Within the study of adsorption in HSE06 (starting from r2SCAN's structures), the (01-11) surface of Ir3Si2 in P-3m1 is found to have an E_ads(H) from HSE06 of -0.603 eV, an adsorption energy E_ads of CO calculated with the HSE06 hybrid functional of -1.96 eV and an atomic hydrogen adsorption energy minus CO adsorption energy with the HSE06 hybrid functional of 1.36 eV.
Within DFT (r2SCAN), the (0 0 1) surface of tetragonal La-Mg-Zn compound LaMg6Zn2 in P4/mmm, #123 is found to have a surface energy σ of 0.80 J m⁻².
AgAl3As2Se2 in P-4m2 was studied in G0W0 from r2SCAN, where its calculated G0W0 band gap equals 2.41 eV.
The (111) surface of Os in Fm-3m was studied in DFT (r2SCAN), where its surface energy σ equals 2.88 J m⁻².
Within r2SCAN+rVV10, the (0 0 1) surface of triclinic SiAsS in P-1, #2 is found to have an ionization energy of 5.51 eV.
Nd3Fe3Sc2O12 in Ia-3d was studied in r2SCAN+U (remark: 4f moments left out), where its net spin moment equals 0.00 μ_B/atom.
The (1 0 0) surface of cubic Ta-Zn compound TaZn3 in Pm-3m, #221 was studied in DFT (r2SCAN), where its surface energy σ equals 2.15 J m⁻².
Within r2SCAN+rVV10, Cd12Zn4TeSe15 in R3m is found to have a density of 5.59 g/cc, an energy relative to competing phases of 13 meV/atom and a cohesive energy Ec of 2.78 eV atom⁻¹.
Within DFT (r2SCAN), half-Heusler RuZrSb is found to have a net spin moment of 0.00 μ_B/atom.
Within DFT (r2SCAN), monoclinic magnesium iridium oxide MgIrO4 in P21/c, #14 is found to have a first-step weight loss due to O2 release of 2.9 %.
Ni5ZrO4(BO3)2 in Pmc21 was studied in DFT (r2SCAN), where its volume equals 9.8 Å^3/atom.
Within r2SCAN+rVV10, monoclinic silver copper tin telluride AgCuSnTe3 in P21/m, #11 (element: Sn) is found to have a ¹¹⁹Sn ΔδIS (max − min over sites) of 0.00 mm/s and a ΔEQ(¹¹⁹Sn) of 0.21 mm/s.
Within r2SCAN, against HSE06's band edges, F at an interstitial site in triclinic ordered Ga1.75Al0.25O3 in P-1, #2 is found to have a position of the defect's donor level below E_CBM of 2.58 eV, an acceptor level position above Ev of 1.80 eV and a depth of the defect's deepest level from the nearer band edge of 1.80 eV.
Within DFT (r2SCAN), SrPt3Cu2 in P6/mmm (remark: +2.07 eV and +1.81 eV on other faces) is found to have an E_ads(H) − E_ads(S) (r2SCAN) of 1.16 eV.
The (0 1 1) surface of orthorhombic Dy-Ag-Sn compound Dy3Ag6Sn5 in Immm, #71 was studied in DFT (r2SCAN), where its ΔE_ads of undissociated H2O at the r²SCAN level equals -1.02 eV.
Within DFT (r2SCAN), monoclinic potassium sodium magnesium oxide KNaMg3O4 in Cm, #8 is found to have a density of 2.71 g/cc, an energy relative to competing phases of 57 meV/atom and a cohesive energy Ec of 4.40 eV atom⁻¹.
tetragonal lanthanum iron rhodium silicide LaFeRhSi2 in I-4m2, #119 was studied in DFT (r2SCAN), where its net spin moment equals 0.00 μ_B/atom.
In2SbP in I-42d was studied in HSE06+D3, where its volume equals 28.7 Å^3/atom.
rhombohedral zinc titanium tin oxide Zn15Ti16SnO48 in R3, #146 was studied in r2SCANh (remark: the magnetic order is undecided), where its net spin moment equals 0.03 μ_B/atom.
cubic silver niobium selenide Ag3NbSe4 in P-43m, #215 was studied in DFT (r2SCAN), where its density equals 5.09 g/cc, its energy relative to competing phases equals -40 meV/atom and its cohesive energy Ec equals 3.64 eV atom⁻¹.
Within HSE06+D3, triclinic scandium indium zirconium sulfide Sc15In16ZrS48 in P1, #1 is found to have a calculated E_gap of 0.79 eV.
tetragonal rubidium lithium zinc oxide RbLiZn2O3 in P42/mnm, #136 was studied in r2SCAN+rVV10, where its ΔEf equals -1.72 eV atom⁻¹.
Within r2SCAN+DMFT at 600 K with a fixed double counting, paramagnetic, Co28Al in I-43m (double counting: fixed, kelvin: 600) is found to have a calculated paramagnetic-phase band gap from dynamical mean-field theory of 0.0 eV.
orthorhombic cesium silver niobium telluride Cs2AgNbTe4 in Fddd, #70 was studied in r2SCAN+rVV10, where its ΔEf equals -0.82 eV atom⁻¹.
The (0 0 1) surface of monoclinic nickel zinc boride Ni3ZnB2 in C2/m, #12 was studied in RPBE, where its Ead of H using RPBE equals -0.01 eV.
alpha-SnO in P4/nmm, #129 was studied in r2SCAN+rVV10, where its volume equals 16.9 Å^3/atom. In the lab, it shows a volume of 17.46 Å³/atom (diffraction).
rhombohedral InSbSe3 in R3m, #160 was studied in rev-vdW-DF2, where its volume equals 26.4 Å^3/atom.
Cs2Mg3SnP4 in Cm was studied in DFT (r2SCAN), where its bulk elastic modulus equals 37 GPa.
Within HSE06+D3, tetragonal beryllium tin antimonide BeSnSb2 in I-42d, #122 is found to have a calculated direct gap Eg^dir of 0.70 eV, a calculated fundamental gap including spin–orbit effects of 0.24 eV, a density of 5.81 g/cc and an energy relative to competing phases of 18 meV/atom.
Within r2SCAN+U+rVV10, monoclinic indium molybdenum oxide InMoO3 in P21/m, #11 is found to have a density of 6.02 g/cc and an energy relative to competing phases of 169 meV/atom.
Within DFT (r2SCAN), interstitial F in CuAg in P4/nmm is found to have a F binding energy (one added atom) of 1.25 eV, an excess volume of the cell with one added F atom over the pristine cell of 17.3 Å³ and a change in total magnetic moment of the cell on adding one F atom of 0.00 Bohr magnetons.
monoclinic lead titanium oxide PbTi3O7 in P21/m, #11 was studied in hybrid DFT (HSE06), where its calculated direct gap Eg^dir equals 3.67 eV.